orthorhombic SrPbO3 (Imma, no. 74) | MACE-MPA-0 (machine-learned potential) (remark: without LO-TO splitting) | highest optical phonon frequency at Γ 617 1/cm
rhombohedral SnGe6Se3Te4 (R3m, no. 160), -0.75% (0001) biaxial strain | r²SCAN+rVV10 | a 4.077 angstrom | unit cell dimension c 75.09 angstrom | ρ_calc 5.998 g/cm3 | mean nearest-neighbor separation 2.765 angstrom | shortest Se–neighbor distance in the first coordination shell 2.669 angstrom | d_max from Se to its first coordination shell 3.113 angstrom
scheelite-type CaMoO4 (I4_1/a, no. 88), -0.8% (100) biaxial strain | DFT-r2SCAN | calculated band gap 3.74 eV [experimental value: unstrained CaMoO4 (tetragonal scheelite, I41/a): band gap 4.5 eV (single crystal, optical absorption)]
rhombohedral LaCuSe3 (R-3c, no. 167) | DFT-PBEsol | density of states within about 0.4 eV of the Fermi energy 0.395 states/eV per atom